Calculated properties

[r2SCAN+rVV10, harmonic] Pa3Ir3Sb4 [I-43d], element: Sb: min. optical phonon freq. at Γ (DFT-r2SCAN, neg. if imag.) = 70 cm-1, maximum Γ-point phonon frequency ω_max (r²SCAN, no non-analytic term correction) = 197 cm-1, DFT (r2SCAN) frequency of the lowest-lying period-doubling lattice mode (imaginary taken as negative) = 50 cm-1, largest imaginary phonon frequency (r2SCAN, given as negative, 0 if none) = 0 cm-1, maximum phonon frequency (r2SCAN) = 197 cm-1, r2SCAN phonon frequency averaged over all modes = 121 cm-1
[r2SCAN+rVV10, harmonic] InBi4F [P-3m1]: min. optical phonon freq. at Γ (DFT-r2SCAN, neg. if imag.) = 13 cm-1, maximum Γ-point phonon frequency ω_max (r²SCAN, no non-analytic term correction) = 281 cm-1, DFT (r2SCAN) frequency of the lowest-lying period-doubling lattice mode (imaginary taken as negative) = -76 cm-1, wavenumber of the largest-magnitude imaginary phonon at the r2SCAN level including dispersion interactions (negative by convention, 0 if none) = -76 cm-1, maximum phonon frequency (r2SCAN) = 288 cm-1
[r2SCAN, harmonic] lithium oxide [P6_3/mmc, #194]: min. optical phonon freq. at Γ (DFT-r2SCAN, neg. if imag.) = -251 cm-1, maximum Γ-point phonon frequency ω_max (r²SCAN, no non-analytic term correction) = 699 cm-1, DFT (r2SCAN) frequency of the lowest-lying period-doubling lattice mode (imaginary taken as negative) = -286 cm-1, largest imaginary phonon frequency (r2SCAN, given as negative, 0 if none) = -286 cm-1, maximum phonon frequency (r2SCAN) = 833 cm-1; vs experimental value: Li2O (antifluorite, Fm-3m): highest zone-centre phonon 520 cm⁻¹ (powder, Raman spectroscopy)
[r2SCAN, harmonic] Cl2I2La3O12Y [P2_12_12, #18], element: I: min. optical phonon freq. at Γ (DFT-r2SCAN, neg. if imag.) = 42 cm-1, maximum Γ-point phonon frequency ω_max (r²SCAN, no non-analytic term correction) = 755 cm-1, DFT (r2SCAN) frequency of the lowest-lying period-doubling lattice mode (imaginary taken as negative) = 25 cm-1, largest imaginary phonon frequency (r2SCAN, given as negative, 0 if none) = 0 cm-1, maximum phonon frequency (r2SCAN) = 783 cm-1, r2SCAN phonon frequency averaged over all modes = 331 cm-1
[r2SCAN+D4, harmonic] Ti(SCN)2Cl2 [P-1]: min. optical phonon freq. at Γ (DFT-r2SCAN, neg. if imag.) = 46 cm-1, maximum Γ-point phonon frequency ω_max (r²SCAN, no non-analytic term correction) = 2082 cm-1, DFT (r2SCAN) frequency of the lowest-lying period-doubling lattice mode (imaginary taken as negative) = 25 cm-1, largest imaginary phonon frequency (r2SCAN, given as negative, 0 if none) = 0 cm-1, maximum phonon frequency (r2SCAN) = 2156 cm-1, r2SCAN phonon frequency averaged over all modes = 416 cm-1
[r2SCAN, harmonic] NbO [Pm-3m]: min. optical phonon freq. at Γ (DFT-r2SCAN, neg. if imag.) = 133 cm-1, maximum Γ-point phonon frequency ω_max (r²SCAN, no non-analytic term correction) = 495 cm-1, DFT (r2SCAN) frequency of the lowest-lying period-doubling lattice mode (imaginary taken as negative) = 112 cm-1, largest imaginary phonon frequency (r2SCAN, given as negative, 0 if none) = 0 cm-1, maximum phonon frequency (r2SCAN) = 624 cm-1, r2SCAN phonon frequency averaged over all modes = 323 cm-1
[r2SCAN, harmonic] RhH2 [Fm-3m], at: L: min. optical phonon freq. at Γ (DFT-r2SCAN, neg. if imag.) = 392 cm-1, maximum Γ-point phonon frequency ω_max (r²SCAN, no non-analytic term correction) = 1047 cm-1, DFT (r2SCAN) frequency of the lowest-lying period-doubling lattice mode (imaginary taken as negative) = 92 cm-1, largest imaginary phonon frequency (r2SCAN, given as negative, 0 if none) = 0 cm-1, maximum phonon frequency (r2SCAN) = 1230 cm-1, r2SCAN phonon frequency averaged over all modes = 593 cm-1
[r2SCAN, harmonic] Au2Nb [P6/mmm, #191], element: Au: min. optical phonon freq. at Γ (DFT-r2SCAN, neg. if imag.) = 58 cm-1, maximum Γ-point phonon frequency ω_max (r²SCAN, no non-analytic term correction) = 171 cm-1, DFT (r2SCAN) frequency of the lowest-lying period-doubling lattice mode (imaginary taken as negative) = 37 cm-1, largest imaginary phonon frequency (r2SCAN, given as negative, 0 if none) = 0 cm-1, maximum phonon frequency (r2SCAN) = 189 cm-1, r2SCAN phonon frequency averaged over all modes = 127 cm-1
[r2SCAN+rVV10, harmonic] AgBr4Na3 [Pm-3m, #221], element: Ag: min. optical phonon freq. at Γ (DFT-r2SCAN, neg. if imag.) = 38 cm-1, maximum Γ-point phonon frequency ω_max (r²SCAN, no non-analytic term correction) = 174 cm-1, DFT (r2SCAN) frequency of the lowest-lying period-doubling lattice mode (imaginary taken as negative) = 30 cm-1, largest imaginary phonon frequency (r2SCAN, given as negative, 0 if none) = 0 cm-1, maximum phonon frequency (r2SCAN) = 211 cm-1, r2SCAN phonon frequency averaged over all modes = 110 cm-1
[r2SCAN, harmonic] AuCuLiPd [P4/nmm, #129], at: M: min. optical phonon freq. at Γ (DFT-r2SCAN, neg. if imag.) = 75 cm-1, maximum Γ-point phonon frequency ω_max (r²SCAN, no non-analytic term correction) = 406 cm-1, DFT (r2SCAN) frequency of the lowest-lying period-doubling lattice mode (imaginary taken as negative) = -23 cm-1, largest imaginary phonon frequency (r2SCAN, given as negative, 0 if none) = -23 cm-1, maximum phonon frequency (r2SCAN) = 414 cm-1, lowest phonon frequency at the M point (r2SCAN, negative if imaginary) = -23 cm-1
[r2SCAN, harmonic] magnesium fluoride [P-31m, #162]: min. optical phonon freq. at Γ (DFT-r2SCAN, neg. if imag.) = 164 cm-1, maximum Γ-point phonon frequency ω_max (r²SCAN, no non-analytic term correction) = 475 cm-1, DFT (r2SCAN) frequency of the lowest-lying period-doubling lattice mode (imaginary taken as negative) = 118 cm-1, largest imaginary phonon frequency (r2SCAN, given as negative, 0 if none) = 0 cm-1, maximum phonon frequency (r2SCAN) = 622 cm-1, r2SCAN phonon frequency averaged over all modes = 327 cm-1; vs experimental value: MgF2 (P42/mnm): highest zone-centre phonon 515 cm⁻¹ (polarized Raman scattering at room temperature)
[r2SCAN, harmonic] Y2O2Te [I4/mmm]: min. optical phonon freq. at Γ (DFT-r2SCAN, neg. if imag.) = 66 cm-1, maximum Γ-point phonon frequency ω_max (r²SCAN, no non-analytic term correction) = 516 cm-1, DFT (r2SCAN) frequency of the lowest-lying period-doubling lattice mode (imaginary taken as negative) = -37 cm-1, largest imaginary phonon frequency (r2SCAN, given as negative, 0 if none) = -37 cm-1, maximum phonon frequency (r2SCAN) = 594 cm-1
[r2SCAN+rVV10, harmonic] Ca2GeH2 [I4/mmm]: min. optical phonon freq. at Γ (DFT-r2SCAN, neg. if imag.) = 124 cm-1, maximum Γ-point phonon frequency ω_max (r²SCAN, no non-analytic term correction) = 1123 cm-1, DFT (r2SCAN) frequency of the lowest-lying period-doubling lattice mode (imaginary taken as negative) = -116 cm-1, largest imaginary phonon frequency (r2SCAN, given as negative, 0 if none) = -116 cm-1, maximum phonon frequency (r2SCAN) = 1181 cm-1
[r2SCAN+rVV10, harmonic] Cs2I6Po [Fm-3m, #225], element: Cs: min. optical phonon freq. at Γ (DFT-r2SCAN, neg. if imag.) = 9 cm-1, maximum Γ-point phonon frequency ω_max (r²SCAN, no non-analytic term correction) = 142 cm-1, DFT (r2SCAN) frequency of the lowest-lying period-doubling lattice mode (imaginary taken as negative) = 11 cm-1, largest imaginary phonon frequency (r2SCAN, given as negative, 0 if none) = 0 cm-1, maximum phonon frequency (r2SCAN) = 160 cm-1, r2SCAN phonon frequency averaged over all modes = 62 cm-1
[r2SCAN, harmonic] In4Sr [I4/mmm, #139], element: Sr: min. optical phonon freq. at Γ (DFT-r2SCAN, neg. if imag.) = -21 cm-1, maximum Γ-point phonon frequency ω_max (r²SCAN, no non-analytic term correction) = 178 cm-1, DFT (r2SCAN) frequency of the lowest-lying period-doubling lattice mode (imaginary taken as negative) = 10 cm-1, largest imaginary phonon frequency (r2SCAN, given as negative, 0 if none) = -21 cm-1, maximum phonon frequency (r2SCAN) = 183 cm-1
[r2SCAN, harmonic] layered perovskite K2O7SrTa2: min. optical phonon freq. at Γ (DFT-r2SCAN, neg. if imag.) = 67 cm-1, maximum Γ-point phonon frequency ω_max (r²SCAN, no non-analytic term correction) = 810 cm-1, DFT (r2SCAN) frequency of the lowest-lying period-doubling lattice mode (imaginary taken as negative) = -23 cm-1, largest imaginary phonon frequency (r2SCAN, given as negative, 0 if none) = -23 cm-1, maximum phonon frequency (r2SCAN) = 912 cm-1
[r2SCAN, harmonic] niobium iron antimonide [F-43m, #216], element: Sb: min. optical phonon freq. at Γ (DFT-r2SCAN, neg. if imag.) = 209 cm-1, maximum Γ-point phonon frequency ω_max (r²SCAN, no non-analytic term correction) = 266 cm-1, DFT (r2SCAN) frequency of the lowest-lying period-doubling lattice mode (imaginary taken as negative) = 104 cm-1, largest imaginary phonon frequency (r2SCAN, given as negative, 0 if none) = 0 cm-1, maximum phonon frequency (r2SCAN) = 358 cm-1, r2SCAN phonon frequency averaged over all modes = 205 cm-1
[r2SCAN, harmonic] As3Li7Na2 [P4/mmm, #123]: min. optical phonon freq. at Γ (DFT-r2SCAN, neg. if imag.) = -18 cm-1, maximum Γ-point phonon frequency ω_max (r²SCAN, no non-analytic term correction) = 433 cm-1, DFT (r2SCAN) frequency of the lowest-lying period-doubling lattice mode (imaginary taken as negative) = 7 cm-1, maximum phonon frequency (r2SCAN) = 445 cm-1
[r2SCAN, harmonic] Na3ZrSbO6 [R-3c], element: Sb: min. optical phonon freq. at Γ (DFT-r2SCAN, neg. if imag.) = 56 cm-1, maximum Γ-point phonon frequency ω_max (r²SCAN, no non-analytic term correction) = 669 cm-1, DFT (r2SCAN) frequency of the lowest-lying period-doubling lattice mode (imaginary taken as negative) = -50 cm-1, largest imaginary phonon frequency (r2SCAN, given as negative, 0 if none) = -50 cm-1, maximum phonon frequency (r2SCAN) = 674 cm-1
[r2SCAN, harmonic] ScRhH3 [Cmcm]: min. optical phonon freq. at Γ (DFT-r2SCAN, neg. if imag.) = 146 cm-1, maximum Γ-point phonon frequency ω_max (r²SCAN, no non-analytic term correction) = 1778 cm-1, DFT (r2SCAN) frequency of the lowest-lying period-doubling lattice mode (imaginary taken as negative) = 63 cm-1, largest imaginary phonon frequency (r2SCAN, given as negative, 0 if none) = 0 cm-1, maximum phonon frequency (r2SCAN) = 1784 cm-1, r2SCAN phonon frequency averaged over all modes = 710 cm-1
[r2SCAN+rVV10, harmonic] CFLaY [P-3m1, #164]: min. optical phonon freq. at Γ (DFT-r2SCAN, neg. if imag.) = 49 cm-1, maximum Γ-point phonon frequency ω_max (r²SCAN, no non-analytic term correction) = 516 cm-1, DFT (r2SCAN) frequency of the lowest-lying period-doubling lattice mode (imaginary taken as negative) = 9 cm-1, largest imaginary phonon frequency (r2SCAN, given as negative, 0 if none) = 0 cm-1, maximum phonon frequency (r2SCAN) = 518 cm-1, r2SCAN phonon frequency averaged over all modes = 236 cm-1
[r2SCAN+rVV10, harmonic] K2LiCuTe2 [P-4m2], element: Cu: min. optical phonon freq. at Γ (DFT-r2SCAN, neg. if imag.) = 65 cm-1, maximum Γ-point phonon frequency ω_max (r²SCAN, no non-analytic term correction) = 341 cm-1, DFT (r2SCAN) frequency of the lowest-lying period-doubling lattice mode (imaginary taken as negative) = 24 cm-1, largest imaginary phonon frequency (r2SCAN, given as negative, 0 if none) = 0 cm-1, maximum phonon frequency (r2SCAN) = 343 cm-1, r2SCAN phonon frequency averaged over all modes = 134 cm-1
[r2SCAN+rVV10, harmonic] orthorhombic ZnGeN2 [Pna21], element: Ge: min. optical phonon freq. at Γ (DFT-r2SCAN, neg. if imag.) = 130 cm-1, maximum Γ-point phonon frequency ω_max (r²SCAN, no non-analytic term correction) = 790 cm-1, DFT (r2SCAN) frequency of the lowest-lying period-doubling lattice mode (imaginary taken as negative) = 97 cm-1, largest imaginary phonon frequency (r2SCAN, given as negative, 0 if none) = 0 cm-1, maximum phonon frequency (r2SCAN) = 827 cm-1, r2SCAN phonon frequency averaged over all modes = 418 cm-1; vs experimental value: highest zone-centre phonon 785.9 cm⁻¹ (single crystal, polarized micro-Raman)
[r2SCAN+rVV10, harmonic] IN9Rb4 [Im-3, #204]: min. optical phonon freq. at Γ (DFT-r2SCAN, neg. if imag.) = 49 cm-1, maximum Γ-point phonon frequency ω_max (r²SCAN, no non-analytic term correction) = 2101 cm-1, DFT (r2SCAN) frequency of the lowest-lying period-doubling lattice mode (imaginary taken as negative) = 38 cm-1, largest imaginary phonon frequency (r2SCAN, given as negative, 0 if none) = 0 cm-1, maximum phonon frequency (r2SCAN) = 2127 cm-1, r2SCAN phonon frequency averaged over all modes = 419 cm-1
[r2SCAN+rVV10, harmonic] BaCsSb [P6_3/mmc, #194], element: Ba: min. optical phonon freq. at Γ (DFT-r2SCAN, neg. if imag.) = 42 cm-1, maximum Γ-point phonon frequency ω_max (r²SCAN, no non-analytic term correction) = 100 cm-1, DFT (r2SCAN) frequency of the lowest-lying period-doubling lattice mode (imaginary taken as negative) = 24 cm-1, largest imaginary phonon frequency (r2SCAN, given as negative, 0 if none) = 0 cm-1, maximum phonon frequency (r2SCAN) = 128 cm-1, r2SCAN phonon frequency averaged over all modes = 68 cm-1
[r2SCAN+rVV10, harmonic] KI2O5F [Pc]: min. optical phonon freq. at Γ (DFT-r2SCAN, neg. if imag.) = 44 cm-1, maximum Γ-point phonon frequency ω_max (r²SCAN, no non-analytic term correction) = 858 cm-1, DFT (r2SCAN) frequency of the lowest-lying period-doubling lattice mode (imaginary taken as negative) = 22 cm-1, largest imaginary phonon frequency (r2SCAN, given as negative, 0 if none) = 0 cm-1, maximum phonon frequency (r2SCAN) = 876 cm-1, r2SCAN phonon frequency averaged over all modes = 301 cm-1
[r2SCAN, harmonic] ReTa2Tc [Fm-3m, #225]: min. optical phonon freq. at Γ (DFT-r2SCAN, neg. if imag.) = 171 cm-1, maximum Γ-point phonon frequency ω_max (r²SCAN, no non-analytic term correction) = 229 cm-1, DFT (r2SCAN) frequency of the lowest-lying period-doubling lattice mode (imaginary taken as negative) = 115 cm-1, largest imaginary phonon frequency (r2SCAN, given as negative, 0 if none) = 0 cm-1, maximum phonon frequency (r2SCAN) = 246 cm-1, r2SCAN phonon frequency averaged over all modes = 173 cm-1
[r2SCAN+rVV10, harmonic] Co2Si2Y [I4/mmm, #139], element: Y: min. optical phonon freq. at Γ (DFT-r2SCAN, neg. if imag.) = 180 cm-1, maximum Γ-point phonon frequency ω_max (r²SCAN, no non-analytic term correction) = 417 cm-1, DFT (r2SCAN) frequency of the lowest-lying period-doubling lattice mode (imaginary taken as negative) = 134 cm-1, largest imaginary phonon frequency (r2SCAN, given as negative, 0 if none) = 0 cm-1, maximum phonon frequency (r2SCAN) = 417 cm-1, r2SCAN phonon frequency averaged over all modes = 269 cm-1
[r2SCAN, harmonic] CeNSb [P4/nmm, #129]: min. optical phonon freq. at Γ (DFT-r2SCAN, neg. if imag.) = 40 cm-1, maximum Γ-point phonon frequency ω_max (r²SCAN, no non-analytic term correction) = 436 cm-1, DFT (r2SCAN) frequency of the lowest-lying period-doubling lattice mode (imaginary taken as negative) = 25 cm-1, largest imaginary phonon frequency (r2SCAN, given as negative, 0 if none) = 0 cm-1, maximum phonon frequency (r2SCAN) = 550 cm-1, r2SCAN phonon frequency averaged over all modes = 203 cm-1
[r2SCAN, harmonic] Rh4SnB2 [I4/mcm], element: Sn: min. optical phonon freq. at Γ (DFT-r2SCAN, neg. if imag.) = 74 cm-1, maximum Γ-point phonon frequency ω_max (r²SCAN, no non-analytic term correction) = 782 cm-1, DFT (r2SCAN) frequency of the lowest-lying period-doubling lattice mode (imaginary taken as negative) = 55 cm-1, largest imaginary phonon frequency (r2SCAN, given as negative, 0 if none) = 0 cm-1, maximum phonon frequency (r2SCAN) = 782 cm-1, r2SCAN phonon frequency averaged over all modes = 259 cm-1
[r2SCAN+rVV10, harmonic] LiSn2As3O12 [Cmm2], element: Sn: min. optical phonon freq. at Γ (DFT-r2SCAN, neg. if imag.) = 100 cm-1, maximum Γ-point phonon frequency ω_max (r²SCAN, no non-analytic term correction) = 842 cm-1, DFT (r2SCAN) frequency of the lowest-lying period-doubling lattice mode (imaginary taken as negative) = 60 cm-1, largest imaginary phonon frequency (r2SCAN, given as negative, 0 if none) = 0 cm-1, maximum phonon frequency (r2SCAN) = 870 cm-1, r2SCAN phonon frequency averaged over all modes = 423 cm-1
[r2SCAN, harmonic] Al3MgRh4 [P4/mmm, #123]: min. optical phonon freq. at Γ (DFT-r2SCAN, neg. if imag.) = 143 cm-1, maximum Γ-point phonon frequency ω_max (r²SCAN, no non-analytic term correction) = 402 cm-1, DFT (r2SCAN) frequency of the lowest-lying period-doubling lattice mode (imaginary taken as negative) = 96 cm-1, largest imaginary phonon frequency (r2SCAN, given as negative, 0 if none) = 0 cm-1, maximum phonon frequency (r2SCAN) = 402 cm-1, r2SCAN phonon frequency averaged over all modes = 239 cm-1